crystal & symmetry & system & measured & functional & result \\
\hline
Ruddlesden–Popper Li$_2$SrNb$_2$O$_7$ & I4/mmm & - & a = 3.958, c = 18.011 Å (diffraction) & r²SCAN & cell parameter a 3.961 angstrom; c-axis length 17.95 angstrom; density 4.711 g/cm³; average nearest-neighbour interatomic distance 2.030 angstrom \\
Ag$_3$P$_{11}$ & Cm & - & density = 3.88 g/cm³ (monoclinic, X-ray density, X-ray diffraction) & HSE06 & cell parameter a 13.00 angstrom; b lattice parameter 7.599 angstrom; c-axis length 6.659 angstrom; density 3.823 g/cm³; average nearest-neighbour interatomic distance 2.251 angstrom; lattice parameter β (conventional cell) 118.7 degrees \\
MgTl$_2$CdF$_6$ & P4/mmm & at p = 12 GPa & - & HSE06 & cell parameter a 4.133 angstrom; c-axis length 8.152 angstrom; density 7.863 g/cm³; average nearest-neighbour interatomic distance 2.164 angstrom; distance from fluorine to the closest atom in its first coordination shell 1.867 angstrom; first-shell F bond distance (max.) 2.067 angstrom \\
HfV$_2$Ta$_6$C$_6$ & Immm & - & - & r²SCAN & cell parameter a 4.432 angstrom; b lattice parameter 9.162 angstrom; c-axis length 9.304 angstrom; density 12.64 g/cm³; average nearest-neighbour interatomic distance 2.108 angstrom; distance from hafnium to the closest atom in its first coordination shell 2.210 angstrom \\
Hf2SnS3Se3 & P3m1 & - & - & r²SCAN+rVV10 & cell parameter a 3.699 angstrom; c-axis length 18.18 angstrom; density 6.233 g/cm³; average nearest-neighbour interatomic distance 2.607 angstrom \\
WMo$_2$S$_2$Se$_4$ & Cm & - & - & HSE06+D3 & cell parameter a 15.95 angstrom; b lattice parameter 3.226 angstrom; c-axis length 7.462 angstrom; density 7.181 g/cm³; average nearest-neighbour interatomic distance 2.449 angstrom; lattice parameter β (conventional cell) 114.4 degrees \\
ordered Ga$_{0.5}$Al$_{0.5}$As & P$\bar{4}$m2 & - & - & PBEsol & cell parameter a 4.012 angstrom; c-axis length 11.31 angstrom; density 4.499 g/cm³; average nearest-neighbour interatomic distance 2.453 angstrom; distance from arsenic to the closest atom in its first coordination shell 2.451 angstrom; first-shell As bond distance (max.) 2.456 angstrom \\
KNaZn$_3$O$_4$ & Cm & +2.25% isotropic strain within the (001) plane & - & r²SCAN & cell parameter a 12.09 angstrom; b lattice parameter 3.447 angstrom; c-axis length 8.338 angstrom; density 4.361 g/cm³; average nearest-neighbour interatomic distance 2.061 angstrom; distance from zinc to the closest atom in its first coordination shell 1.912 angstrom \\
wolframite-type InVO$_4$ & - & -1% isotropic strain within the (100) plane & unstrained InVO4 (phase not stated): density = 4.61 g/cm³ (crystalline phase) & r²SCAN & cell parameter a 4.790 angstrom; b lattice parameter 5.579 angstrom; c-axis length 4.903 angstrom; density 5.828 g/cm³; average nearest-neighbour interatomic distance 1.836 angstrom; distance from indium to the closest atom in its first coordination shell 2.082 angstrom \\
Sn$_4$S$_4$SeTe$_3$ & P3m1 & +2% isotropic strain within the (0001) plane & - & r²SCAN+D3(BJ) & cell parameter a 3.915 angstrom; c-axis length 24.81 angstrom; density 5.368 g/cm³; average nearest-neighbour interatomic distance 2.730 angstrom; distance from tin to the closest atom in its first coordination shell 2.638 angstrom; first-shell Sn bond distance (max.) 2.897 angstrom \\
Ti$_3$Ru & Fm$\bar{3}$m & at p = 5 GPa & - & r²SCAN & cell parameter a 6.255 angstrom; density 6.639 g/cm³; average nearest-neighbour interatomic distance 2.709 angstrom; distance from titanium to the closest atom in its first coordination shell 2.709 angstrom; first-shell Ti bond distance (max.) 2.709 angstrom; (V − V$_0$)/V$_0$ -2.957 % \\
CoPdAu2In & P3m1 & -1% uniaxial strain along [0001] & - & r²SCAN & cell parameter a 4.324 angstrom; c-axis length 5.617 angstrom; density 12.31 g/cm³; average nearest-neighbour interatomic distance 2.673 angstrom; distance from gold to the closest atom in its first coordination shell 2.591 angstrom; first-shell Au bond distance (max.) 2.924 angstrom \\
Ti$_8$Al$_4$CN$_3$ & P$\bar{3}$m1 & uniaxial strain ∥ [1$\bar{1}$00]: -2% & - & r²SCAN & cell parameter a 2.957 angstrom; c-axis length 27.41 angstrom; density 4.309 g/cm³; average nearest-neighbour interatomic distance 2.255 angstrom; distance from aluminum to the closest atom in its first coordination shell 2.820 angstrom; first-shell Al bond distance (max.) 3.009 angstrom \\
CaYLi$_2$Sn$_2$ & P$\bar{3}$m1 & - & - & r²SCAN & cell parameter a 4.768 angstrom; c-axis length 7.433 angstrom; density 4.315 g/cm³; average nearest-neighbour interatomic distance 2.943 angstrom \\
ThPb & P4/mmm & - & ThPb (tetragonal, related to α-ThSi2, I41/amd): density = 12.51 g/cm³ (X-ray density, X-ray powder diffraction) & r²SCAN & cell parameter a 3.638 angstrom; c-axis length 4.550 angstrom; density 12.11 g/cm³; average nearest-neighbour interatomic distance 3.434 angstrom; minimum Pb–neighbor distance d$_{min}$ 3.434 angstrom \\
Ga$_2$AlAs$_3$ & Cmc2$_1$ & - & - & HSE06 & cell parameter a 4.005 angstrom; b lattice parameter 20.78 angstrom; c-axis length 6.587 angstrom; density 4.740 g/cm³; average nearest-neighbour interatomic distance 2.453 angstrom; distance from arsenic to the closest atom in its first coordination shell 2.451 angstrom \\
CdAl$_2$O$_4$ & P2$_1$/m & -2% isotropic strain within the (001) plane & - & r²SCAN & cell parameter a 5.456 angstrom; b lattice parameter 3.640 angstrom; c-axis length 7.154 angstrom; density 5.493 g/cm³; average nearest-neighbour interatomic distance 1.921 angstrom; distance from cadmium to the closest atom in its first coordination shell 2.288 angstrom \\
C$_2$Cl$_4$N$_3$P & Cmcm & - & - & r²SCAN+D3(BJ) & cell parameter a 7.014 angstrom; b lattice parameter 12.80 angstrom; c-axis length 8.615 angstrom; density 2.051 g/cm³; average nearest-neighbour interatomic distance 1.560 angstrom; distance from chlorine to the closest atom in its first coordination shell 1.740 angstrom \\
Fe5PtNi6 & Immm & - & - & PBEsol & cell parameter a 3.528 angstrom; b lattice parameter 7.157 angstrom; c-axis length 10.63 angstrom; density 10.22 g/cm³; average nearest-neighbour interatomic distance 2.461 angstrom \\
ordered Hf$_{0.125}$Ti$_{0.875}$O$_2$ & P1 & - & - & r²SCAN & cell parameter a 5.192 angstrom; b lattice parameter 5.494 angstrom; c-axis length 9.280 angstrom; density 4.828 g/cm³; average nearest-neighbour interatomic distance 1.898 angstrom; distance from titanium to the closest atom in its first coordination shell 1.853 angstrom \\
MgHf$_3$N$_4$ & I4/mmm & uniaxial strain ∥ [001]: +1.5% & - & r²SCAN & cell parameter a 4.453 angstrom; c-axis length 9.110 angstrom; density 11.32 g/cm³; average nearest-neighbour interatomic distance 2.226 angstrom; distance from magnesium to the closest atom in its first coordination shell 2.226 angstrom; first-shell Mg bond distance (max.) 2.258 angstrom \\
Zr$_2$TiS$_6$ & P$\bar{3}$1m & P$\bar{3}$1m-type order, 67% pairs of dissimilar atoms & - & r²SCAN+rVV10 & cell parameter a 6.223 angstrom; c-axis length 5.813 angstrom; density 3.600 g/cm³; average nearest-neighbour interatomic distance 2.474 angstrom \\
C$_6$H$_8$N$_2$O$_3$ & C2/c & at p = 6 GPa & C6H8N2O3 (C2/c): a = 18.747, b = 3.813, c = 20.481 Å (single crystal, 298 K, single-crystal X-ray diffraction, on the paper's own axes) & r²SCAN+D3(BJ) & cell parameter a 17.74 angstrom; b lattice parameter 3.229 angstrom; c-axis length 19.32 angstrom; density 1.904 g/cm³; average nearest-neighbour interatomic distance 1.097 angstrom; distance from nitrogen to the closest atom in its first coordination shell 1.028 angstrom \\
Sn$_3$Ge$_{12}$Pb & P3m1 & uniaxial strain ∥ [11$\bar{2}$0]: +1% & - & r²SCAN & cell parameter a 4.187 angstrom; c-axis length 27.52 angstrom; density 5.666 g/cm³; average nearest-neighbour interatomic distance 2.528 angstrom; distance from lead to the closest atom in its first coordination shell 2.655 angstrom; first-shell Pb bond distance (max.) 2.703 angstrom \\